Simulation summary

We ran GGA-PBEsol on phosphorus replacing antimony in Al3As2Sb (space group P3m1) (site fraction 1/4) and found that its a is 4.088 Å, its unit-cell parameter c is 10.00 Å, its average nearest-neighbor distance at the 4-coordinate dopant site is 2.390 Å and its relative variation of the volume per atom is -3.094 %.

We ran GGA-PBE on a neutral Hf vacancy in C15 HfZn2 (space group Fd-3m) (24-atom cell) and found that its mean outward NN displacement Δr around the defect is -0.024 Å and its largest atomic shift in the host crystal is 0.186 Å.

When anatase-type iridium(IV) oxide is calculated with LDA, the average DOS within approximately ±0.2 eV of the Fermi level is 0.587 states/eV per atom.

We ran GGA-PBE on a 2D sheet of Re3S4Cl (space group P-1) (1 layer thick) and found that its IP is 6.71 eV.

We ran GGA-PBE on a (110)-oriented film of CoFe (ca. 8 Å thick, outermost iron exchanged for gallium) and found that its magnetic moment per atom is 1.28 μB/atom.

When Li4RhH4 (001) (space group I4/m) (film thickness 6.1 Å) is calculated with SevenNet-0 (machine-learned potential), the γ_surf is 0.44 J m-2.

When Ta substituting for Ti (next to 6 Se) in Ti2SSe3 (space group P3m1) (1 in 8) is calculated with GFN1-xTB (tight binding) (remark: doubtful: it relaxed to a cell whose proportions differ from the given one's by over 8%), the average DOS within approximately ±0.4 eV of the Fermi level is 0.849 states/eV per atom.

We ran optB88-vdW on face-centered cubic palladium (111) (film thickness 11.4 Å) and found that its electron work function is 5.54 eV. Experimentally, it has a work function of 5.55 eV ((111) face).

We ran GGA-PBEsol on TiCrSb2 (10-10) (space group P-3m1) (film thickness 14.0 Å) and found that its average DOS within approximately ±0.2 eV of the Fermi level is 0.577 states/eV per atom, its near-EF spin polarization is 2.86 % and its largest local magnetic moment (spin contribution) is 2.796 μB.

We ran LDA on a 2D sheet of CdPb3O4 (space group P4mm) (N = 2 layers) (remark: doubtful) and found that its IP is 4.30 eV.

When InAlP2 (11-20) (space group P3m1) (film thickness 4.0 Å) is calculated with GGA-PBEsol, the IP is 5.79 eV.

We ran LDA on 4H-germanium (0001) (space group P6_3/mmc) (H-passivated thin film, t = 13.3 Å) and found that its calculated electronic band gap is 0.41 eV.